Sc2GaN3 (Immm), on the lattice of Sc2AlN3 / HSE06 / calculated Eg (direct): 2.841 eV
Mg₃Hf₃Cu₃Zn₂In (No. 44) / AM05 (remark: doubtful: it includes the strain energy of another functional's geometry) / formation energy: -0.10 eV atom⁻¹
Ba₂Ca₂As₂O (No. 139) / WC / hole conductivity effective mass (directional harmonic mean): 0.226 m₀
La₃YO₆ (No. 156) / GGA-PBEsol / atomic volume: 15.3 Å3/atom
Hg4SSe3 (Cm) / MACE-MPA-0 (machine-learned potential) / formation energy: -0.19 eV atom⁻¹
YHfInAl (No. 99) / HSE06 / minimum optical phonon frequency ω_min at the Γ point (imaginary modes negative): 85.24 cm⁻¹
3R-silver indium oxide / GGA-PBEsol (remark: doubtful: it relaxed to a cell whose proportions differ from the given one's by over 8%) / polycrystalline shear modulus in the Voigt-Reuss-Hill approximation: 31.53 GPa / Young's modulus (Voigt–Reuss–Hill average): 87.21 GPa / highest Γ-point phonon frequency of the simulation cell: 600.8 cm⁻¹ / Poisson's ratio (Voigt–Reuss–Hill average): 0.383
Ba₂BiSbO₆ (No. 148) / optB88-vdW / calculated Eg (direct): 2.864 eV
ordered SrS₀.₅Se₀.₅ (No. 160) / r²SCAN / minimum optical phonon frequency ω_min at the Γ point (imaginary modes negative): 93.54 cm⁻¹ / lattice thermal conductivity (κxx + κyy + κzz)/3 at 300 K: 4.731 W/mK / lattice thermal conductivity perpendicular to the c axis at 300 K: 5.020 W/mK / c-axis lattice thermal conductivity at 300 K: 4.155 W/mK / isotopically pure lattice thermal conductivity κ_pure at 300 K, averaged over x, y and z: 4.814 W/mK
ZnSn₃O₄ (No. 25) / rVV10 / hole conductivity effective mass (directional harmonic mean): 0.712 m₀ / polycrystalline shear modulus in the Voigt-Reuss-Hill approximation: 17.33 GPa / Young's modulus (Voigt–Reuss–Hill average): 44.03 GPa / Poisson's ratio (Voigt–Reuss–Hill average): 0.270
Y₂Cu₃Zn (No. 166) / MACE-MPA-0 (machine-learned potential) / atomic volume: 17.6 Å3/atom
ordered Ga₀.₇₅Al₀.₂₅N (No. 121) / HSE06 / calculated Eg (direct): 3.626 eV; vs measured: Ga0.75Al0.25N (alloy, P63mc): band gap 3.95 eV (film, 106 nm, 300 K, spectroscopic ellipsometry)